Calculated properties

Within PBEsol, trigonal Sr2H3Br [#164] is found to have a lowest zone-center optical phonon frequency (negative if imaginary) of 90.48 1/cm, an average high-frequency dielectric constant of 4.515 and a n∞ (orientational average) of 2.125.
orthorhombic AcBr2I [#63] was studied in r2SCAN, where its lowest zone-center optical phonon frequency (negative if imaginary) equals 40.20 1/cm.
tetragonal Fr2RbH3 [#139] was studied in PBEsol, where its calculated bandgap equals 1.88 eV.
Within HSE12s, trigonal Nb2W3Ta4 [#164] is found to have a mean atomic volume of 17.1 Å³/atom.
trigonal SrMgCu2Cd2 [#164] was studied in r2SCAN, where its crystallographic density Dx equals 5.824 g cm⁻³, its mean nearest-neighbour (NN) spacing equals 2.820 Å, its unit-cell edge length a equals 4.543 Å, its length of lattice vector c equals 7.398 Å and its mean bond length between the Cd site and its 7 nearest neighbours equals 2.798 Å.
hexagonal Ti6PtAs2 [#189] was studied in HSE06, where its ΔHf equals -0.88 eV/atom.
SrLa2Se4 [Fd-3m] was studied in r2SCAN, where its ΔHf equals -2.26 eV/atom.
rhombohedral CdZn4S2Se3 [#160] was studied in r2SCAN+D3(BJ)-ATM, where its directionally averaged hole effective mass (harmonic mean) equals 0.322 mₑ.
Within r2SCAN0, monoclinic Rb2TlInO4 [#10] (-2% biaxial strain in the (010) plane) is found to have a calculated minimum direct band gap of 3.777 eV.
tetragonal YCu2Si2 [#139] was studied in BEEF-vdW, where its DOS near EF (about ±0.2 eV) equals 0.235 states/eV per atom.
Within HSE06, trigonal CsNa2ScP2O8 [#164] is found to have a mean atomic volume of 13.8 Å³/atom.
Within r2SCAN, orthorhombic NbAu5 [#65] (-0.8% uniaxial strain along [001]) is found to have a lowest zone-center optical phonon frequency (negative if imaginary) of 54.02 1/cm.
ScCuTe2 [P-421m] was studied in HSE06, where its calculated minimum direct band gap equals 1.017 eV, its directionally averaged hole effective mass (harmonic mean) equals 0.244 mₑ, its isotropic shear modulus μ (Hill approximation) equals 27.88 GPa, its Young's modulus E in the Hill approximation equals 71.31 GPa, its c11 equals 77.80 GPa and its c12 equals 38.90 GPa.
tetragonal Mg4PdTl [#97] was studied in HSE06, where its lowest zone-center optical phonon frequency (negative if imaginary) equals 68.67 1/cm.
monoclinic HfSnS2Se2 [#8] (-3% uniaxial strain along [001]) was studied in r2SCAN+D3(BJ)-ATM (remark: doubtful: the gap is so narrow that the bands may be crossed or inverted), where its calculated bandgap equals 0.03 eV.
Within BEEF-vdW, trigonal InAl3P3As [#156] is found to have a ΔHf of -0.47 eV/atom.
orthorhombic Ba2Ir2RhAuB4 [#21] was studied in r2SCAN, where its unit-cell edge length a equals 5.487 Å, its lattice parameter b equals 11.82 Å, its length of lattice vector c equals 5.485 Å, its crystallographic density Dx equals 9.359 g cm⁻³ and its mean nearest-neighbour (NN) spacing equals 2.349 Å.
Within r2SCAN, trigonal YMgRh2Ge2 [#164] is found to have a crystallographic density Dx of 7.367 g cm⁻³, a mean nearest-neighbour (NN) spacing of 2.629 Å, a unit-cell edge length a of 4.249 Å, a length of lattice vector c of 6.693 Å and a mean bond length between the Y site and its 14 nearest neighbours of 3.240 Å.
Within PET-OMAD-S (machine-learned potential), Mg3Y2Zr [P4/mmm] is found to have a bulk modulus K of 47 GPa.
Ag3TaS3Se [R3m] was studied in HSE06, where its ΔHf equals -0.59 eV/atom.
orthorhombic Y3GaInN5 [#44] was studied in vdW-DF3-opt2, where its mean atomic volume equals 13.4 Å³/atom.
HfGe2 [Cmcm] was studied in r2SCAN, where its unit-cell edge length a equals 3.784 Å, its lattice parameter b equals 15.03 Å, its length of lattice vector c equals 3.754 Å, its crystallographic density Dx equals 10.07 g cm⁻³, its mean nearest-neighbour (NN) spacing equals 2.670 Å and its minimum first-shell distance around Ge equals 2.585 Å. Experiment gives HfGe2 (Cmcm) a = 3.793 Å (polycrystal, powder X-ray diffraction, on the paper's own axes).
NaIrS2 [R3m] was studied in r2SCAN+D3(BJ)-ATM, where its calculated minimum direct band gap equals 1.337 eV.
Within PBEsol, orthorhombic GaAlBAs3 [#44] (remark: without LO-TO splitting) is found to have a highest-frequency Γ mode without LO–TO splitting of 581 1/cm.